Simulation summary

tetragonal MgHf2Ni9 in P4/mmm / r2SCAN / bulk elastic modulus: 180 GPa
Zr2Ga3 in Fdd2 / PBEsol / bulk elastic modulus: 124 GPa
monoclinic Y2NiGe in P21/m / r2SCAN / bulk elastic modulus: 83 GPa
trigonal Er2AsBr2 in P-3m1 / r2SCAN+D4 / bulk elastic modulus: 29 GPa
HfRhCu2 in P4/mmm / r2SCAN / bulk elastic modulus: 176 GPa
TaW7 in Im-3m / r2SCAN+rVV10 / bulk elastic modulus: 312 GPa
tetragonal CuInSe2 in P-4m2 / r2SCAN+rVV10 / bulk elastic modulus: 65 GPa [experimental value: CuInSe2 (I-42d): bulk modulus = 72 GPa (X-ray diffraction in a diamond anvil cell)]
tetragonal Ag2BeSiTe4 in I-4 / r2SCAN / bulk elastic modulus: 50 GPa
MnFeTi2O6 in P1 / r2SCAN / bulk elastic modulus: 182 GPa
tetragonal Zr4Fe4Si7 in I4/mmm / r2SCAN / bulk elastic modulus: 158 GPa
Hf2Sb3Te in Cm / r2SCAN+rVV10 / bulk elastic modulus: 85 GPa
orthorhombic PrRh2Sn4 in Pnma / r2SCAN / bulk elastic modulus: 102 GPa
Nb3AsTe3 in P63/m / r2SCAN / bulk elastic modulus: 72 GPa
orthorhombic IrPt3Al2 in Pmma / r2SCAN / bulk elastic modulus: 244 GPa
pyrochlore Tb2Zr2O7 / r2SCAN / bulk elastic modulus: 181 GPa
Ba3MgTl in Cmcm / r2SCAN+rVV10 / bulk elastic modulus: 16 GPa